Within r2SCAN+rVV10, orthorhombic AcYSeS2 (space group Cmc21, orthorhombic) is found to have a calculated Eg of 1.20 eV. Within r2SCAN meta-GGA, orthorhombic Al2CaO4 (space group Cmcm, orthorhombic) is found to have a K0 of 199 GPa. Within DFT (PBE), AlMoB MAB phase is found to have a shear modulus G of 140.9 GPa and an E of 346 GPa. When it is measured, the shear modulus is 151.2 GPa (layered orthorhombic AlMoB, ceramic, 300 K, resonant ultrasound spectroscopy) and the Young's modulus is 372.9 GPa (layered orthorhombic AlMoB, ceramic, 300 K, resonant ultrasound spectroscopy). Within r2SCAN+rVV10, tetragonal BiTlO2Br (space group P4/mmm, tetragonal) is found to have a ρ_calc of 8.82 g/cm³, a decomposition energy (negative if stable) of 1 meV/atom and a crystal binding energy relative to isolated atoms of 3.57 eV atom⁻¹. orthorhombic TaNa3Se2S2 (space group Fmm2, orthorhombic) was studied in r2SCAN+rVV10, where its net magnetization equals 0.00 μB per atom. Within r2SCAN meta-GGA, tetragonal Cd3Ni2Mg12 (space group I4/mmm, tetragonal) is found to have a calculated Eg of 0.00 eV. Sr2Cd2P2Te (space group R-3m) was studied in HSE06 hybrid DFT, where its calculated Eg equals 1.56 eV. tetragonal Mn2RbAsTe (space group I4mm, tetragonal) was studied in r2SCAN meta-GGA, where its ρ_calc equals 4.73 g/cm³ and its crystal binding energy relative to isolated atoms equals 3.25 eV atom⁻¹. tetragonal Al4Cu3Ir (space group P4/mmm, tetragonal) was studied in r2SCAN meta-GGA, where its ρ_calc equals 7.80 g/cm³, its crystal binding energy relative to isolated atoms equals 4.58 eV atom⁻¹ and its N(EF) equals 0.19 per eV per atom. Within HSE06 hybrid DFT, alpha-PbO2 (space group Pbcn) is found to have a calculated smallest direct gap of 0.20 eV. Within HSE06 hybrid DFT, tetragonal TiLaTlO4 (space group P4/nmm, tetragonal) is found to have a calculated Eg of 3.21 eV. Within r2SCAN meta-GGA, cubic InAuTi (space group F-43m, cubic) is found to have a calculated Eg of 0.54 eV. Within r2SCAN+rVV10, Ag4SnTeSe2 (space group R-3m) is found to have a heat of formation of -0.13 eV atom⁻¹. tetragonal perovskite VPbO3 was studied in r2SCAN+U, where its ρ_calc equals 7.42 g/cm³ and its decomposition energy (negative if stable) equals 13 meV/atom. hexagonal BaLiBr3 (space group P63/m, hexagonal) was studied in HSEsol, where its cell volume per atom equals 26.8 A^3/atom. Within r2SCAN+rVV10, rhombohedral MnNiO2 (space group R-3m, rhombohedral) is found to have a ρ_calc of 6.21 g/cm³, a decomposition energy (negative if stable) of 90 meV/atom and a crystal binding energy relative to isolated atoms of 5.07 eV atom⁻¹.